compound & symmetry & system & theory & remark & result & experimental value \\
\hline
Ca$_2$Co$_4$B$_4$ON & Cmmm & +2.4% uniaxial strain along [100], other dimensions held & LDA & - & electronic DOS in a window of about ±0.4 eV centered on the Fermi energy 0.564 states/eV per atom & - \\
TaNbPt$_8$ & P4/m & - & HSE06 & - & electronic DOS in a window of about ±0.4 eV centered on the Fermi energy 0.723 states/eV per atom; Hill-averaged shear modulus G$_H$ 92.37 GPa; VRH-averaged elastic modulus E 249.2 GPa; largest normal-mode wavenumber at the simulation cell's Brillouin-zone center 187.8 cm⁻¹; alloy formation enthalpy from the I4/m parent compounds TaPt$_4$ and NbPt$_4$ -0.408 meV per atom; Poisson's ratio (Voigt–Reuss–Hill average) 0.349 & - \\
AgNiO$_2$ & C2/m & - & LDA & - & electronic DOS in a window of about ±0.4 eV centered on the Fermi energy 0.637 states/eV per atom & - \\
Hf$_3$WO$_8$ & Immm & on the lattice of Ir3WO8 & r2SCAN & - & electronic DOS in a window of about ±0.4 eV centered on the Fermi energy 0.461 states/eV per atom & - \\
Sc$_4$HfTiIn$_6$ & I4/mmm & - & LDA (VWN) & - & electronic DOS in a window of about ±0.4 eV centered on the Fermi energy 0.922 states/eV per atom; maximum local spin moment 0.006 μB & - \\
FeRh2Sn & I4/mmm & - & GAM & - & electronic DOS in a window of about ±0.4 eV centered on the Fermi energy 0.799 states/eV per atom; near-E$_F$ spin polarization -63.25 %; maximum local spin moment 3.271 μB & - \\
PdPt2Te3Se3 & R3 & - & PBEsol & - & electronic DOS in a window of about ±0.4 eV centered on the Fermi energy 0.391 states/eV per atom; Hill-averaged shear modulus G$_H$ 35.25 GPa; VRH-averaged elastic modulus E 90.70 GPa; largest normal-mode wavenumber at the simulation cell's Brillouin-zone center 195.6 cm⁻¹; alloy formation enthalpy from the P3m1 parent compounds PdTeSe and PtTeSe 2.396 meV per atom; Poisson's ratio (Voigt–Reuss–Hill average) 0.286 & - \\
MnGa$_4$ & Im$\bar{3}$m & +2% biaxial strain in the (001) plane & HISS & - & electronic DOS in a window of about ±0.4 eV centered on the Fermi energy 0.280 states/eV per atom; maximum local spin moment 3.466 μB; E$_{strain}$ 4.451 meV per atom; mean biaxial stress (tension positive) 2.101 GPa & MnGa4 (Im-3m): ordered moment = 0.8 μB (for Mn, at 1.5 K, by neutron powder diffraction, on a polycrystal) \\
Mg2Y2LuIn & P-3m1 & - & MS-PBEl & - & electronic DOS in a window of about ±0.4 eV centered on the Fermi energy 0.730 states/eV per atom; alloy formation enthalpy from the P$\bar{3}$m1 parent compounds Mg$_2$Y$_3$In and Mg$_2$Lu$_3$In -2.699 meV per atom & - \\
Ni$_6$Ga$_4$MgAl & I4/mmm & - & vdW-DF2 & - & electronic DOS in a window of about ±0.4 eV centered on the Fermi energy 0.494 states/eV per atom & - \\
CoNi$_2$Cu$_3$Zn$_3$Al$_3$ & Cmm2 & - & SG4 & - & electronic DOS in a window of about ±0.4 eV centered on the Fermi energy 0.443 states/eV per atom & - \\
La3SbBiAs & C2/c & - & HSE06 & - & electronic DOS in a window of about ±0.4 eV centered on the Fermi energy 0.098 states/eV per atom & - \\
A15 V$_3$Sn & Pm$\bar{3}$n & - & AM05 & - & electronic DOS in a window of about ±0.4 eV centered on the Fermi energy 1.380 states/eV per atom & - \\
Fe3Ni3Sb2As & P-6 & - & r2SCAN & not the ground state & electronic DOS in a window of about ±0.4 eV centered on the Fermi energy 0.603 states/eV per atom; near-E$_F$ spin polarization -26.29 %; largest normal-mode wavenumber at the simulation cell's Brillouin-zone center 277.9 cm⁻¹; maximum local spin moment 2.919 μB & - \\
YInSc$_2$Te$_2$ & P4mm & - & HSE06 & - & electronic DOS in a window of about ±0.4 eV centered on the Fermi energy 0.638 states/eV per atom & - \\
TiVMoRuN$_2$ & C2 & - & PBEsol & doubtful: it relaxed to a cell whose proportions differ from the given one's by over 8% & electronic DOS in a window of about ±0.4 eV centered on the Fermi energy 0.658 states/eV per atom; largest normal-mode wavenumber at the simulation cell's Brillouin-zone center 704.5 cm⁻¹; alloy formation enthalpy from the Imm2 parent compounds Ti$_2$MoRuN$_2$ and V$_2$MoRuN$_2$ -0.952 meV per atom & - \\
Hf$_3$TaS$_6$Se$_2$ & C2/m & - & LDA & - & electronic DOS in a window of about ±0.4 eV centered on the Fermi energy 0.342 states/eV per atom & - \\
CdAu$_5$Ag$_2$ & Immm & - & LDA & - & electronic DOS in a window of about ±0.4 eV centered on the Fermi energy 0.295 states/eV per atom & - \\
FeNi$_2$MgN & P4/mmm & - & vdW-DF-C09 & - & electronic DOS in a window of about ±0.4 eV centered on the Fermi energy 0.919 states/eV per atom; near-E$_F$ spin polarization -17.55 %; maximum local spin moment 1.877 μB & - \\
Ca2HfZrSb2P2 & P2/m & - & PBEsol & - & electronic DOS in a window of about ±0.4 eV centered on the Fermi energy 0.212 states/eV per atom; Hill-averaged shear modulus G$_H$ 40.92 GPa; VRH-averaged elastic modulus E 102.7 GPa; largest normal-mode wavenumber at the simulation cell's Brillouin-zone center 272.1 cm⁻¹; alloy formation enthalpy from the P2/m parent compounds Ca$_2$HfZrSb$_4$ and Ca$_2$HfZrP$_4$ 112.8 meV per atom; Poisson's ratio (Voigt–Reuss–Hill average) 0.255 & - \\
Zn6Se2Te3S & C2 & - & r2SCAN & - & electronic DOS in a window of about ±0.4 eV centered on the Fermi energy 0.186 states/eV per atom & - \\
SrCa$_3$Ag$_8$ & Cm & - & PBEsol & - & electronic DOS in a window of about ±0.4 eV centered on the Fermi energy 0.386 states/eV per atom; Hill-averaged shear modulus G$_H$ 18.61 GPa; VRH-averaged elastic modulus E 50.33 GPa; largest normal-mode wavenumber at the simulation cell's Brillouin-zone center 185.5 cm⁻¹; alloy formation enthalpy from the Imma parent compounds CaAg$_2$ and SrAg$_2$ 5.074 meV per atom; Poisson's ratio (Voigt–Reuss–Hill average) 0.353 & - \\
Fe$_3$N$_2$ & I4/mmm & +1.5% uniaxial strain along [100], other dimensions held & BEEF-vdW & not the ground state & electronic DOS in a window of about ±0.4 eV centered on the Fermi energy 1.103 states/eV per atom; maximum local spin moment 2.556 μB; E$_{strain}$ 1.569 meV per atom; uniaxial stress (tension positive) 3.533 GPa & - \\
Pd$_3$Ni$_3$CuAu$_2$In$_3$ & P$\bar{1}$ & - & HSE06 & doubtful: the average over energy may be far from the value at the Fermi level itself, and can even change the other way & electronic DOS in a window of about ±0.4 eV centered on the Fermi energy 0.220 states/eV per atom & - \\
CsCl-type RuZr & - & - & TM & - & electronic DOS in a window of about ±0.4 eV centered on the Fermi energy 0.340 states/eV per atom & - \\
Hf$_2$ZrSnSe$_8$ & C2/m & - & rev-vdW-DF2 & - & electronic DOS in a window of about ±0.4 eV centered on the Fermi energy 0.219 states/eV per atom & - \\
TaNb$_4$ & P$\bar{1}$ & - & optB88-vdW & - & electronic DOS in a window of about ±0.4 eV centered on the Fermi energy 1.394 states/eV per atom & - \\
ZrSn$_3$S$_6$Te$_2$ & P3m1 & - & r²SCAN+D3(BJ)+SOC & - & electronic DOS in a window of about ±0.4 eV centered on the Fermi energy 0.184 states/eV per atom & - \\
BaSrMg$_4$Ag$_6$ & P6/mmm & - & LAK & - & electronic DOS in a window of about ±0.4 eV centered on the Fermi energy 0.435 states/eV per atom & - \\
ScTiZr6Cu4 & I4mm & - & r2SCAN & - & electronic DOS in a window of about ±0.4 eV centered on the Fermi energy 0.690 states/eV per atom & - \\
AlB$_2$ & P6/mmm & - & r2SCAN & - & electronic DOS in a window of about ±0.4 eV centered on the Fermi energy 0.117 states/eV per atom; direction-averaged ω$_p$ 9.175 eV; in-plane Drude plasma frequency 8.452 eV; intraband plasma energy for polarisation parallel to the c axis 10.47 eV; ρ$_{0λ}$ averaged over transport directions 9.198 10⁻¹⁶ Ω m²; (ρλ)_ab 11.13 10⁻¹⁶ Ω m² & - \\
NiAl$_2$ & Fm$\bar{3}$m & - & BEEF-vdW & - & electronic DOS in a window of about ±0.4 eV centered on the Fermi energy 0.458 states/eV per atom; largest normal-mode wavenumber at the simulation cell's Brillouin-zone center 326.2 cm⁻¹ & - \\